the 16-formula-unit anatase TiO₂ cell containing 2 Y_Ti and 1 oxygen vacancy (V_O) (lowest-energy configuration found, zero stress, space group P1, axes of the ideal anatase cell with a ≤ b) was studied in r²SCAN+rVV10 (remark: not checked against measurements; the anatase cell is probably only metastable), where its lattice constant a equals 3.807 Å, its lattice constant b equals 3.808 Å, its lattice constant c equals 9.915 Å, its volume per formula unit equals 35.94 Å³ and its largest deviation of a cell angle from 90° equals 0.2 degrees. Within r²SCAN, polar orthorhombic (Pca21) HfO₂ with Sr on 9.38% of the cation sites and compensating vacancies on 4.69% of the O sites (stress-free, Hf₂₉Sr₃O₆₁ SQS supercell, one configuration) (remark: not checked against measurements; the polar phase is strongly distorted) is found to have a lattice constant a of 5.240 Å, a lattice constant b of 5.110 Å and a lattice constant c of 5.142 Å. the polar Pca2₁ phase of ZrO₂ with 6.25 cat.% La and F on 3.12% of anion sites (stress-free, Zr₃₀La₂O₆₂F₂ SQS supercell, one configuration) was studied in r²SCAN (remark: not checked against measurements), where its lattice constant a equals 5.326 Å, its lattice constant b equals 5.115 Å and its lattice constant c equals 5.145 Å. Within GGA-PBEsol, AlN:In (layered hexagonal, planarity enforced, 25% of all cation sites, alternate (0001) planes doped) (Al₃₆In₁₂N₄₈ cell at its equilibrium lattice parameters) (remark: not checked against measurements) is found to have a lattice constant a of 3.414 Å and a lattice constant c of 4.417 Å. Within r²SCAN+rVV10, Hf-substituted GaN in the zinc blende structure, 12.5% of cation sites, charge-balanced by empty cation sites (4.17% of cation sites) (stress-free, Ga₄₀Hf₆N₄₈ SQS supercell, one configuration) (remark: not checked against measurements) is found to have a lattice constant a of 4.530 Å. Within GGA-PBEsol, beta-calcium (remark: the lattice has imaginary phonons at 295 K in one or more functionals) is found to have a lattice constant a of 4.3241 Å. Measurements on Ca (Im-3m) find a = 4.48 Å (β, bcc, above 443 C). wurtzite GaN with Zn on 8.33% of the cation sites and Hf on 8.33% of the cation sites (stress-free, one quasi-random Ga40Zn4Hf4N48 cell) was studied in r²SCAN (remark: not checked against measurements), where its lattice constant a equals 3.227 Å and its lattice constant c equals 5.203 Å. Within DFT-LDA, SrTiO₃ perovskite with 2 Ga on Ti sites and 1 oxygen vacancy per 8 f.u. (lowest arrangement found, stress-free, space group Pmm2, pseudocubic axes a ≤ b ≤ c) (remark: not checked against measurements) is found to have a lattice constant a of 3.834 Å, a lattice constant b of 3.853 Å, a lattice constant c of 3.854 Å, a volume per formula unit of 56.95 Å³ and a mean bond angle at the anions that join octahedra of 170.6 degrees. Within r²SCAN, intermetallic BaPb₃ (R-3m) is found to have a lattice constant a (hexagonal axes) of 7.421 Å and a lattice constant c (hexagonal axes) of 25.867 Å. wurtzite-structure Al₀.₆₇Sc₀.₃₃N containing 4.17 at.% zinc and 4.17 at.% silicon relative to total cations (stress-free, Al₂₈Sc₁₆Si₂Zn₂N₄₈ SQS supercell, one configuration) was studied in r²SCAN+rVV10 (remark: not checked against measurements), where its lattice constant a equals 3.257 Å and its lattice constant c equals 5.013 Å. Within r²SCAN+rVV10, the 180° domain wall on (21-30) in wurtzite Ga0.815Sc0.185N (an IDB* with a kink every 2½ cells, whose step moves those kinks, one random arrangement of 216 sites) is found to have a lattice constant a (of a single domain) of 3.239 Å and a lattice constant c (of a single domain) of 5.208 Å. the 8-formula-unit anatase TiO₂ supercell with 4 Ge substituted for Ti (one quasirandom arrangement, vanishing stress tensor, sp. gr. P2221, ideal anatase crystal axes labeled so that a ≤ b) was studied in r²SCAN+rVV10 (remark: not checked against measurements), where its lattice constant a equals 3.724 Å, its lattice constant b equals 3.724 Å, its lattice constant c equals 9.403 Å and its volume per formula unit equals 32.61 Å³. Within r²SCAN, intermetallic Pd₅Ga₃ (Pbam) (with b the longest axis and c the shortest) is found to have a lattice constant a of 5.465 Å, a lattice constant b of 10.579 Å and a lattice constant c of 4.030 Å. Experimentally, Pd5Ga3 (Pbam) has a = 5.42, b = 10.51, c = 4.03 Å (diffraction, on the paper's own axes). ZrO₂:(Al,Ta) in the polar Pca2₁ phase, on 6.25% and 6.25% of cation sites respectively ((001) film, biaxial strain ε = -2%, one quasi-random cation arrangement in a Zr₂₈Al₂Ta₂O₆₄ cell) was studied in r²SCAN (remark: not checked against measurements), where its lattice constant a equals 5.189 Å, its lattice constant b equals 4.930 Å and its lattice constant c equals 5.133 Å. Within DFT-LDA, GaN (wurtzite), La content 16.7% of cation sites ((0001) film, biaxial strain ε = +2%, one quasi-random cation arrangement in a Ga₄₀La₈N₄₈ cell) (remark: not checked against measurements) is found to have a lattice constant a of 3.351 Å and a lattice constant c of 5.205 Å. Within r²SCAN+rVV10, polar o-HfO₂ with 18.8% of the cations replaced by Ce (stress-free, Hf₂₆Ce₆O₆₄ SQS supercell, one configuration) is found to have a lattice constant a of 5.288 Å, a lattice constant b of 5.109 Å and a lattice constant c of 5.132 Å. cobalt (Co) (P6₃/mmc) (isobaric, 4 GPa hydrostatic pressure) was studied in r²SCAN, where its lattice constant a equals 2.456 Å and its lattice constant c equals 3.990 Å. Within r²SCAN, WC (P-6m2) (WC-type structure) is found to have a lattice constant a of 2.912 Å and a lattice constant c of 2.836 Å. In the lab, it shows a = 2.906, c = 2.837 Å (WC type). the polar Pca2₁ phase of Hf₀.₅Zr₀.₅O₂ with 12.5 cat.% Nb and N on 6.25% of anion sites (stress-free, Hf₁₄Zr₁₄Nb₄O₆₀N₄ SQS supercell, one configuration) was studied in r²SCAN (remark: not checked against measurements), where its lattice constant a equals 5.259 Å, its lattice constant b equals 5.030 Å and its lattice constant c equals 5.071 Å. Within r²SCAN+rVV10, In-doped rocksalt GaN with 16.7% of the cation sites substituted (stress-free, Ga₄₀In₈N₄₈ SQS supercell, one configuration) (remark: not checked against measurements) is found to have a lattice constant a of 4.296 Å. GaN (wurtzite), Lu content 16.7% of cation sites ((0001) film, biaxial strain ε = +1%, one quasi-random cation arrangement in a Ga₄₀Lu₈N₄₈ cell) was studied in r²SCAN (remark: not checked against measurements), where its lattice constant a equals 3.305 Å and its lattice constant c equals 5.202 Å. a 180° domain wall on the (010) plane of Pca2_1 Hf₀.₇₅₀Zr₀.₂₅₀O₂ (no phase flip of the tetragonal pattern, polar layers coincident across the wall, a single random decoration of 216 lattice sites) was studied in r²SCAN+rVV10, where its lattice constant a (of a single domain) equals 5.241 Å, its lattice constant b (of a single domain) equals 5.028 Å and its lattice constant c (of a single domain) equals 5.053 Å. rs-MgO (16-f.u. supercell, 4 Mg replaced with Be) (1 SQS cell, (111) film, biax. strain -2%, sp. gr. P1, a_pc ≤ b_pc ≤ c_pc) was studied in r²SCAN+rVV10 (remark: not checked against measurements; for one orientation of the dopants), where its lattice constant a equals 4.082 Å, its lattice constant b equals 4.104 Å, its lattice constant c equals 4.180 Å, its volume per formula unit equals 17.49 Å³ and its largest deviation of a cell angle from 90° equals 2.3 degrees. Within r²SCAN, NbNiP2 (Pnma) (axes b < a < c) is found to have a lattice constant a of 5.391 Å, a lattice constant b of 3.340 Å and a lattice constant c of 12.187 Å. Experiment gives it a = 5.415, b = 3.348, c = 12.162 Å (on the paper's own axes).